DFT results

## Sr2Bi2O5 (P21/m), Zr substituting for Bi (site 1 of 2), 1 in 8
GGA-PBEsol results
calculated largest energy gap near the Fermi level: 2.322 eV
calculated energy gap between occupied and unoccupied states: 0.000 eV

## Ba2VO4 (P21/c), As substituting for O (site 4 of 4), 1 in 16
CAM-B3LYP results
calculated largest energy gap near the Fermi level: 5.589 eV
calculated energy gap between occupied and unoccupied states: 5.589 eV
M_tot per cell: 3 Bohr magnetons
largest single-site spin moment (m_max): 0.763 Bohr magnetons

## RbBe4As3 (P4/mmm, #123), V_As× center (4-fold site), supercell size: 32 atoms
RS-DDH results
remark: doubtful: the moment doesn't fit the electron count, so bands are partly filled on this k-mesh
calculated largest energy gap near the Fermi level: 1.112 eV
calculated energy gap between occupied and unoccupied states: 0.000 eV
M_tot per cell: 0.750 Bohr magnetons
largest single-site spin moment (m_max): 0.056 Bohr magnetons

## CuC2N3 (Cmcm, #63), As_Cu center, site fraction 1/6
DD-RSH-CAM results
remark: doubtful
calculated largest energy gap near the Fermi level: 2.018 eV
calculated energy gap between occupied and unoccupied states: 2.018 eV

## Ga2Al9InP6Sb6 (P1, #1), dopant pair: middle
DFT-LDA results
calculated largest energy gap near the Fermi level: 0.479 eV
calculated energy gap between occupied and unoccupied states: 0.479 eV

## hexagonal ZnSe, Zr_Zn center, site fraction 1/24
revPBE0 results
calculated largest energy gap near the Fermi level: 2.097 eV
calculated energy gap between occupied and unoccupied states: 0.948 eV
largest single-site spin moment (m_max): 1.202 Bohr magnetons
experiment: undoped ZnSe (wurtzite, P63mc): band gap 2.83 eV (300 K, direct)

## BaSr4O5 (C2/m, #12), Se_O center (next to 2 Ba and 4 Sr), with 6.67% selenium
HSE results
calculated largest energy gap near the Fermi level: 3.906 eV
calculated energy gap between occupied and unoccupied states: 3.906 eV

## SnGe2Si5 (P-42m, #111), Sn_i× center, supercell size: 32 atoms
HSE results
calculated largest energy gap near the Fermi level: 0.547 eV
calculated energy gap between occupied and unoccupied states: 0.000 eV

## double perovskite Sr2AlTaO6 (Fm-3m), In substituting for Ta, 1 in 4
AM05 results
remark: doubtful: the moment doesn't fit the electron count, so bands are partly filled on this k-mesh
calculated largest energy gap near the Fermi level: 3.503 eV
calculated energy gap between occupied and unoccupied states: 0.000 eV

## BaZrO3 (Imma, #74), Sc_Zr center, site fraction 1/8
HSE results
calculated largest energy gap near the Fermi level: 4.663 eV
calculated energy gap between occupied and unoccupied states: 0.000 eV
largest single-site spin moment (m_max): 0.086 Bohr magnetons
experiment: undoped BaZrO3 (Pm-3m): band gap 4.97 eV (powder, 295 K, diffuse reflectance)

## Sb2S3, Sb_S× center (2-fold site) in a sheet, supercell size: 30 atoms
HSE03 results
calculated largest energy gap near the Fermi level: 0.924 eV
calculated energy gap between occupied and unoccupied states: 0.924 eV
M_tot per cell: 1 Bohr magnetons
largest single-site spin moment (m_max): 0.320 Bohr magnetons

## beta-Ag2HgI4
r²SCAN+D3(BJ) results
calculated largest energy gap near the Fermi level: 1.591 eV
calculated energy gap between occupied and unoccupied states: 1.591 eV
experiment: Ag2HgI4 (I-4): band gap 2.45 eV (nanostructure, diffuse reflectance)

## MgNiF5 (C2/c, #15), Mg_i× center, supercell size: 28 atoms
HSE results
remark: not the ground state; doubtful
calculated largest energy gap near the Fermi level: 1.597 eV

## RbIO2F2 (Pca21)
r²SCAN+D3(BJ)-ATM results
calculated largest energy gap near the Fermi level: 4.698 eV
calculated energy gap between occupied and unoccupied states: 4.698 eV

## Cs4HClBr2 (P2/m), S substituting for Cl, 1 in 4
HSEsol results
calculated largest energy gap near the Fermi level: 3.389 eV
calculated energy gap between occupied and unoccupied states: 0.763 eV
M_tot per cell: 1 Bohr magnetons
largest single-site spin moment (m_max): 0.883 Bohr magnetons

## Cd2Zn6S5Se3 (P3m1)
HSE results
calculated largest energy gap near the Fermi level: 1.869 eV
calculated energy gap between occupied and unoccupied states: 1.869 eV

## K2AuSb (Cmcm, #63)
DD-r²SCANH results
calculated largest energy gap near the Fermi level: 1.851 eV
calculated energy gap between occupied and unoccupied states: 1.851 eV

## jimboite (Mn3B2O6), F_O center (site 2 of 2), site fraction 1/24
HSE results
remark: not the ground state
calculated largest energy gap near the Fermi level: 1.910 eV
calculated energy gap between occupied and unoccupied states: 1.213 eV
M_tot per cell: 59 Bohr magnetons
largest single-site spin moment (m_max): 4.455 Bohr magnetons

## Cd2STe (Cm), neutral S-on-Te antisite (site 1 of 2), 32-atom cell
GGA-PBEsol results
calculated largest energy gap near the Fermi level: 0.366 eV
calculated energy gap between occupied and unoccupied states: 0.366 eV

## Na2MnGeO4 (Pc, #7), V_Na× center (site 1 of 2), supercell size: 32 atoms
r²SCAN results
calculated largest energy gap near the Fermi level: 1.559 eV
calculated energy gap between occupied and unoccupied states: 0.000 eV

## wurtzite CdTe, Na_Cd center, site fraction 1/18
r²SCAN+D3(BJ)-ATM results
calculated largest energy gap near the Fermi level: 1.335 eV
calculated energy gap between occupied and unoccupied states: 0.000 eV
experiment: CdTe (P63mc): band gap 1.47 eV (film, UV-Vis absorption)

## In3GaAl4As8 (Pm), neutral Al vacancy (site 1 of 4), 32-atom cell
DD-r²SCANH results
calculated largest energy gap near the Fermi level: 0.885 eV
calculated energy gap between occupied and unoccupied states: 0.000 eV

## Sn5O6 (P2_1/c, #14), Tl_Sn center (site 1 of 3), with 5% thallium
HSE results
calculated largest energy gap near the Fermi level: 1.695 eV
calculated energy gap between occupied and unoccupied states: 0.000 eV

## β-GaSe (P6_3/mmc, #194), Ge_Se center, site fraction 1/16
HSEsol results
remark: doubtful
calculated largest energy gap near the Fermi level: 0.726 eV
experiment: undoped GaSe (P63/mmc): band gap 1.92 eV (powder, diffuse reflectance)

## PtAgO2 (C2/m, #12), Ir_Pt center, site fraction 1/6
HSE results
remark: doubtful: the cell isn't fully relaxed
calculated largest energy gap near the Fermi level: 1.046 eV
calculated energy gap between occupied and unoccupied states: 1.046 eV
M_tot per cell: 1 Bohr magnetons
largest single-site spin moment (m_max): 0.493 Bohr magnetons

## tetragonal BaWO4
MN15 results
calculated largest energy gap near the Fermi level: 8.166 eV
calculated energy gap between occupied and unoccupied states: 8.166 eV

## Ba2MnO3 (C2/c, #15), S_O center (site 2 of 4), site fraction 1/12
r²SCAN results
remark: not the ground state
calculated largest energy gap near the Fermi level: 1.377 eV
calculated energy gap between occupied and unoccupied states: 1.377 eV

## Li7TaO6 (R3)
HSE results
calculated largest energy gap near the Fermi level: 6.085 eV
calculated energy gap between occupied and unoccupied states: 6.085 eV

## Sn3PtS8 (R-3m, #166), S_Sn× center, supercell size: 24 atoms
HSE06+D3(BJ) results
calculated largest energy gap near the Fermi level: 1.361 eV
calculated energy gap between occupied and unoccupied states: 1.361 eV

## CaV2O6 (C2/m)
HSE results
calculated largest energy gap near the Fermi level: 4.588 eV
calculated energy gap between occupied and unoccupied states: 4.588 eV

## Sr3Al2As4 (C2/c, #15), Ti_Al center, site fraction 1/8
HSE results
calculated largest energy gap near the Fermi level: 1.489 eV
calculated energy gap between occupied and unoccupied states: 1.489 eV
M_tot per cell: 1 Bohr magnetons
largest single-site spin moment (m_max): 0.824 Bohr magnetons

## Ga5AlN5P (Cm, #8)
GW (G₀W₀@r²SCAN) results
calculated largest energy gap near the Fermi level: 1.303 eV
calculated energy gap between occupied and unoccupied states: 1.303 eV